rVV10 run on SnGe3Se2Te2 [R3m, no. 160] finished: mh* (harmonic average over directions) = 0.272 mₑ
PBEsol run on LiTa3O8 [Cm] finished: polycrystalline shear modulus in the Voigt-Reuss-Hill approximation = 53.52 GPa, Hill-averaged Young's modulus = 141.1 GPa, highest zone-center phonon frequency of the computed cell = 950.0 cm^-1, Voigt-Reuss-Hill Poisson ratio ν_VRH = 0.318, longitudinal sound speed in the polycrystalline material = 5.332 km s⁻¹, transverse sound velocity vt of the polycrystalline aggregate = 2.755 km s⁻¹
HSE06 run on Si2CN4 [Aea2, no. 41], -1.2% uniaxial strain parallel to [100] finished: longest N–X distance (X = first-shell neighbor) = 1.724 Å, average Poisson strain = 0.190 %
r²SCAN+rVV10 run on Cd2MnI6 [P-31m] (remark: without LO-TO splitting) finished: highest-frequency Γ mode without LO–TO splitting = 156 cm^-1
PBEsol run on Ni-Au-Sn compound Ni2AuSn [Fm-3m, no. 225] finished: E_f = -0.17 eV per atom
BLYP run on Ir5Tl [Cmmm] finished: E_f = 0.37 eV per atom
SevenNet-l3i5+D3(BJ) (machine-learned potential) run on RbTaOBr4 [C2, no. 5] finished: E_f = -1.74 eV per atom
PBEsol run on Nb-Mo-Co compound Nb3Mo2Co [P4/mmm, no. 123] finished: C33 = 372.8 GPa, C44 = 36.94 GPa, Voigt-Reuss-Hill Poisson ratio ν_VRH = 0.373, longitudinal sound speed in the polycrystalline material = 5.719 km s⁻¹, transverse sound velocity vt of the polycrystalline aggregate = 2.575 km s⁻¹, Debye temperature ΘD from the average sound velocity = 346.5 K
r2SCAN run on Nb-V compound NbV5 [P-3m1, no. 164] finished: cell length a = 4.305 Å, unit-cell parameter c = 5.260 Å, crystal density = 6.837 g/cm3, average nearest-neighbor distance = 2.551 Å
r2SCAN run on Sr2AsCl [R-3m, no. 166], +3% biaxial strain parallel to (0001) finished: strain energy per atom = 11.47 meV atom⁻¹, average in-plane stress (σxx + σyy)/2 (tensile > 0) = 1.892 GPa
PET-OMAD-S (machine-learned potential) run on beryllium silver tin telluride BeAg2SnTe4 [I-42m, no. 121], sheared by +0.75% between the [100] and [001] axes finished: strain energy per atom = 0.113 meV atom⁻¹, shear stress = 0.160 GPa
PBEsol run on NbCo2Sn [Fm-3m] finished: magnetization M = 0.42 μ_B/atom [observed: saturation moment per atom 0.172 μB]
r2SCAN run on BeAg2I3Br [Cm, no. 8] finished: crystal density = 4.769 g/cm3, average nearest-neighbor distance = 2.459 Å, cell length a = 9.295 Å, length of lattice vector b = 8.980 Å, unit-cell parameter c = 7.247 Å, conventional unit-cell parameter β = 127.9 deg
TPSSh run on Pb2ZnS3 [Cmcm] finished: calculated minimum direct energy gap = 1.796 eV
BLYP run on lithium scandium nickel silicide LiScNiSi [F-43m, no. 216] (remark: doubtful) finished: me* = 0.92 mₑ
LDA run on zinc mercury oxide Zn4HgO5 [I4/m, no. 87] finished: C33 = 286.8 GPa, C44 = 69.37 GPa, Voigt-Reuss-Hill Poisson ratio ν_VRH = 0.344, longitudinal sound speed in the polycrystalline material = 5.703 km s⁻¹, transverse sound velocity vt of the polycrystalline aggregate = 2.784 km s⁻¹, Debye temperature ΘD from the average sound velocity = 428.9 K
HSE06 run on Pb3CdS4 [R-3m] finished: E_f = -0.58 eV per atom
HSE06 run on HgZnS2 [R3m] finished: calculated minimum direct energy gap = 1.218 eV
r²SCAN+D4+SOC run on barium strontium zinc sulfide Ba3SrZn2S6 [Cm, no. 8] finished: volume = 26.6 Å3/atom
HSE06 run on L21 MnRh2Sn finished: density of states within about 0.2 eV of the Fermi energy = 0.243 states/eV per atom, spin polarization near the Fermi level = 72.06 %, maximum spin magnetic moment on a single atom = 4.303 Bohr magnetons
MACE-MPA-0 (machine-learned potential) run on magnesium beryllium zinc telluride MgBeZn2Te4 [R3m, no. 160], -1.6% biaxial strain parallel to (10-10) finished: strain energy per atom = 4.015 meV atom⁻¹, average in-plane stress (σxx + σyy)/2 (tensile > 0) = -1.391 GPa
LAK run on pyrargyrite Ag3SbS3 (remark: doubtful: it includes the strain energy of another functional's geometry) finished: E_f = -0.31 eV per atom [observed: formation enthalpy -141 kJ/mol (at 298 K, by electromotive force measurements)]
vdW-DF2 run on vanadium titanium molybdenum sulfide V2TiMoS8 [Pmm2, no. 25] finished: density of states within about 0.4 eV of the Fermi energy = 0.537 states/eV per atom, spin polarization near the Fermi level = 20.30 %, maximum spin magnetic moment on a single atom = 0.849 Bohr magnetons
PBEsol run on PbHg4S4Se [R3m, no. 160] (remark: without LO-TO splitting) finished: highest-frequency Γ mode without LO–TO splitting = 254 cm^-1